Task: estimate the r2SCAN result for LiAu$_4$Sn in F$\bar{4}$3m, cubic.
Answer: formation energy -0.14 eV per atom

Task: estimate the r2SCAN result for SrLiAs in P63/mmc.
Answer: Hill shear modulus 36.32 GPa, polycrystalline Young's modulus (Hill) 85.10 GPa, stiffness matrix element C11 100.5 GPa, stiffness matrix element C12 18.11 GPa and stiffness matrix element C13 21.77 GPa

Q: What does TM give for UPtGa$_5$ in P4/mmm, tetragonal (remark: not the ground state; doubtful)?
A: The maximum local spin moment is 1.389 μB.
In experiments on it, the ordered moment is 0.25 μB (for U).

Task: estimate the r2SCAN result for WSe$_3$O$_{12}$ in C2, monoclinic (+2% uniaxial strain along [001], other dimensions held).
Answer: strain energy per atom 2.987 meV atom⁻¹ and uniaxial stress (+ tensile, − compressive) 5.503 GPa

Task: estimate the MACE-MPA-0 (machine-learned potential) result for Al4Si3GeO14 in R-3m (remark: without LO-TO splitting).
Answer: ω$_{max}$(Γ) 1210 cm⁻¹

Q: What does r²SCAN-L give for CrBO$_4$ in I$\bar{4}$, tetragonal?
A: The maximum local spin moment is 0.970 μB and the median optical transition energy is 4.162 eV.

Task: estimate the r²SCAN+D3(BJ) result for CuGa2SiO6 in P-6m2.
Answer: volume 10.4 Å³ per atom

Task: estimate the PBEsol result for Cs$_3$RbPd$_2$H$_4$ in Amm2, orthorhombic.
Answer: Hill shear modulus 5.01 GPa, polycrystalline Young's modulus (Hill) 13.50 GPa, ν$_H$ 0.348, longitudinal sound speed in the polycrystalline material 2.145 km s⁻¹ and transverse elastic wave velocity in the polycrystal 1.036 km s⁻¹